Computed values

Crystal & Space group & System & observed & Theory & Remark & Result \\
\hline
TiIrPt$_{2}$ & No. 129 & (112) slab & - & r²SCAN & - & work function φ 5.12 eV \\
ZrPtAu & Pnma & - & - & r²SCAN & - & total magnetic moment per atom 0.00 μB per atom \\
KPt$_{2}$Ge$_{2}$ & No. 139 & - & - & GGA-PBE & - & total magnetic moment per atom 0.00 μB per atom \\
As$_{2}$O$_{3}$ & No. 33 & - & As2O3 (phase not stated): formation enthalpy -653.6 kJ/mol (298 K) & r²SCAN & - & ΔH$_{f}$ -1.24 eV per atom \\
Cs$_{2}$Pd$_{3}$PtSb$_{4}$ & No. 3 & - & - & r2SCAN+rVV10 & - & ΔH$_{f}$ -0.55 eV per atom \\
CuGaS$_{2}$ with Be impurities at 10^16.5 cm⁻³, obtained under growth conditions of T = 925 °C, anion share 1 and Cu share 1 & - & - & - & our DFT code (r2SCAN) & - & E$_{A}$ − E$_{V}$ 0.0851 eV; thermodynamic supersaturation -1.15 eV \\
NaBaP & No. 189 & - & - & r2SCAN+rVV10 & - & ΔH$_{f}$ -0.99 eV per atom \\
GaInSb$_{2}$ deformed to −2% strain & - & - & - & golden rule with model ε(q) on k·p from HSE with spin-orbit coupling, exact exchange interpolated by composition & - & log₁₀ C$_{n}$ (direct Auger) -27.32 cm⁶/s; log10 of the direct Auger recombination coefficient for holes -26.24 cm⁶/s \\
BP, doped with 10^19 cm⁻³ Be, grown at 1100 °C with anion share 0.35 & - & - & - & VASP (PBEsol with hybrid band edges) & - & log₁₀(p/cm⁻³) 18.76; common logarithm of the solubility per cubic centimeter 19.08; thermodynamic supersaturation -0.0435 eV \\
Pt$_{7}$AuO$_{16}$ & No. 2 & - & - & r²SCAN & - & V/N 10.9 Å³/atom \\
NbS$_{3}$-V & - & - & - & GGA-PBE & - & V/N 20.5 Å³/atom \\
LaIrSi3 & I4mm & (100) surface & - & r²SCAN & - & work function φ 4.02 eV \\
HfCl$_{2}$ & No. 166 & - & - & HSE06+D3 & - & calculated direct band gap 2.23 eV; density 6.70 g cm⁻³ \\
ordered Ba$_{0.5}$Ca$_{0.5}$N$_{2}$O$_{6}$ & No. 82 & - & - & r²SCAN & - & ε$_{∞}$ (r2SCAN) 2.53 \\
MnPtGe & Pnma & - & MnPtGe (P-62c): saturation moment per atom 1.1 μB (powder, 1.8 K, SQUID magnetometry) & r²SCAN & - & highest magnetic moment on any atom 4.15 μ_B; magnetisation μ$_{0M}$ 0.00 T; spin polarization ratio at the Fermi energy (absolute value) 0.0 %; E(lowest non-FM order) − E(FM) -50 meV per magnetic atom \\
NaLaTi$_{2}$O$_{6}$ & No. 26 & - & - & r²SCAN & - & total magnetic moment per atom 0.00 μB per atom \\
Fe$_{2}$AsS$_{3}$ & No. 6 & - & - & r²SCAN & - & density 5.50 g cm⁻³; cohesive energy 3.92 eV per atom; Fermi-level density of states 0.073 per eV per atom \\
MoSi2-type Ti$_{2}$Pd & No. 139 & - & volume 16.00 Å³/atom (diffraction) & r²SCAN & - & V/N 15.9 Å³/atom \\
F-Si(NH)-O-Si-H dimer structure at −1% strain & - & - & - & GGA-PBE & - & strain and steric energy penalty 0.83 eV per dimer; ionization potential (IP) 5.40 eV \\
UNpO6 & Fmmm & - & - & r²SCAN & the magnetic order is undecided & highest magnetic moment on any atom 0.92 μ_B; magnetisation μ$_{0M}$ 0.08 T; E(lowest non-FM order) − E(FM) 0.0 meV per magnetic atom \\
ZrMoRu$_{2}$P$_{2}$ & No. 11 & - & - & GGA-PBEsol & - & total magnetic moment per atom 0.00 μB per atom \\
Si: the Si(001) surface with 1 Cl, 1 Ge and 3 Si added, structure 9f9862 & - & - & - & r²SCAN & - & E − E$_{start}$ -2.20 eV \\
SmGa$_{2}$Al$_{2}$ & No. 139 & (112) slab & - & RPBE & - & E$_{ads}$(H) from RPBE 0.19 eV; E$_{ads}$(N) from RPBE -0.54 eV; RPBE adsorption energy difference E$_{ads}$(H) − E$_{ads}$(N) 0.73 eV \\
RhIn3 & P42/mnm & - & - & r²SCAN & - & calculated E$_{gap}$ 0.00 eV \\